Task: estimate the PBE0 result for ZrSiO4 (No. 216).
Answer: theoretical bandgap energy 7.16 eV
Experiment gives ZrSiO4 (phase not stated) a band gap of 6.5 eV (approximate).

Task: estimate the PBEsol result for Be2YNbSi2 (No. 164).
Answer: atomic volume 14.6 Å^3/atom

Task: estimate the PET-MAD-S 1.6 (machine-learned potential) result for Pt3Ag (Pm-3m) (on the lattice of Pt3Zn).
Answer: bulk modulus B 252 GPa

Task: estimate the r2SCAN result for Sn3C2Si (No. 8).
Answer: theoretical bandgap energy 0.00 eV

Q: What does PBEsol give for NiIn2 (No. 164)?
A: The lowest ω_opt(Γ) (< 0 if imaginary) is 64.20 cm-1.

Q: What does PBEsol give for NbW2CN2 (No. 156)?
A: The atomic volume is 10.4 Å^3/atom.

Q: What does PBEsol give for SrPbTi2O6 (No. 25) (remark: doubtful: it includes the strain energy of another functional's geometry)?
A: The heat of formation is -2.77 eV/atom.

Q: What does PBE give for NiPd (No. 166)?
A: The atomic volume is 13.4 Å^3/atom.

Q: What does MACE-MPA-0 (machine-learned potential) give for YSc3Al2N6 (No. 5) (-1% biaxial strain parallel to (001))?
A: The atomic volume is 10.9 Å^3/atom.

Q: What does PBE give for antifluorite Mg2Ge (Fm-3m) (at 1 GPa) (remark: doubtful: the gap is so narrow that the bands may be crossed or inverted)?
A: The theoretical bandgap energy is 0.14 eV.
Experimentally, Mg2Ge (cubic, Fm-3m) at ambient pressure has a band gap of 0.55 eV.

Task: estimate the PET-OMAD-S (machine-learned potential) result for CoNiAl2 (No. 123) (at a pressure of 4.5 GPa).
Answer: lowest ω_opt(Γ) (< 0 if imaginary) 190.9 cm-1

Task: estimate the r2SCAN result for AgCu2Sn (No. 187) (+0.8% biaxial strain parallel to (0001)).
Answer: density of states within about 0.2 eV of the Fermi energy 0.398 states/eV per atom, ⟨vF⟩ 9.713 10⁵ m/s, strain energy 1.037 meV atom⁻¹ and avg. in-plane stress (+ = tension) 1.099 GPa

Task: estimate the vdW-DF2 result for TiVO4 (No. 65).
Answer: atomic volume 10.9 Å^3/atom

Task: estimate the PBEsol+SOC result for Heusler AuCuZn2 (Fm-3m).
Answer: density of states within about 0.2 eV of the Fermi energy 0.246 states/eV per atom and ⟨vF⟩ 13.15 10⁵ m/s

Task: estimate the WC result for tetragonal TlInTe2 (I4/mcm).
Answer: theoretical bandgap energy 0.53 eV
As measured, it has a band gap of 0.86 eV (indirect).

Q: What does PBEsol give for GaAs (No. 166) (in the unit cell of GaP)?
A: The Hill-averaged shear modulus GH is 43.62 GPa, the E_VRH is 116.1 GPa, the C11 is 179.1 GPa, the C12 is 85.35 GPa, the C13 is 72.04 GPa and the C33 is 209.9 GPa.
Experiment gives unstrained GaAs (F-43m) a shear modulus of 46.6 GPa. Experiment gives unstrained GaAs (zincblende, F-43m) a Young's modulus of 120 GPa.

Q: What does MACE-MPA-0 (machine-learned potential) give for Ga2PAs (Pmn21)?
A: The lowest ω_opt(Γ) (< 0 if imaginary) is 75.91 cm-1.

Task: estimate the rev-vdW-DF2 result for W2Nb2SeTe7 (No. 6).
Answer: atomic volume 25.4 Å^3/atom

Q: What does r²SCAN+rVV10 give for HfReS3Se (No. 156) (remark: doubtful: it includes the strain energy of another functional's geometry)?
A: The heat of formation is -0.89 eV/atom.

Task: estimate the PBEsol result for TaTi3Si4 (No. 47).
Answer: heat of formation -0.54 eV/atom

Task: estimate the LDA result for Zn2NiO3 (P-3m1) (-2% biaxial strain in the (0001) plane).
Answer: net spin moment 0.00 μ_B/atom

Task: estimate the PBE result for CsCu2I3 (No. 63) (+2.25% biaxial strain parallel to (010)).
Answer: hole conductivity effective mass (directional harmonic mean) 1.459 m_0

Task: estimate the MACE-MPA-0 (machine-learned potential) result for HfMoO4 (No. 7).
Answer: atomic volume 11.6 Å^3/atom

Q: What does PBEsol give for Mg3Zn2O5 (No. 166) (uniaxial [0001] strain of +3%)?
A: The strain energy is 7.530 meV atom⁻¹ and the stress along the uniaxial loading direction (positive for tension) is 8.559 GPa.

Q: What does PBE give for corundum-type In2O3 (No. 167) (-1% biaxial strain parallel to (0001))?
A: The theoretical bandgap energy is 1.02 eV.
Experiment gives unstrained In2O3 (corundum type, R-3c) a band gap of 3.0 eV (approximate).

Q: What does MACE-MPA-0+D3(BJ) (machine-learned potential) give for Sr2Ta2O7 (Fd-3m) (remark: without LO-TO splitting)?
A: The ω_max(Γ) is 805 cm-1.

Task: estimate the HSE06 result for cubic perovskite BaFeO3.
Answer: max. atomic spin moment ms 3.767 μB

Q: What does MACE-MPA-0 (machine-learned potential) give for RhPd (P4/mmm) (-3.6% uniaxial strain along [110], other dimensions held)?
A: The strain energy is 16.89 meV atom⁻¹ and the stress along the uniaxial loading direction (positive for tension) is -10.78 GPa.

Task: estimate the revPBE result for MnFe2Al (R-3m).
Answer: max. atomic spin moment ms 2.069 μB

Q: What does CHGNet 0.3.0 (machine-learned potential) give for LaLuAl2O6 (No. 146) (-0.5% biaxial strain parallel to (0001))?
A: The atomic volume is 10.7 Å^3/atom.

Q: What does PET-OMat-S (machine-learned potential) give for Pd5Al3 (No. 55)?
A: The atomic volume is 14.6 Å^3/atom.

Q: What does PBE give for Ta3Mo2C5 (No. 71)?
A: The bulk modulus B is 326 GPa.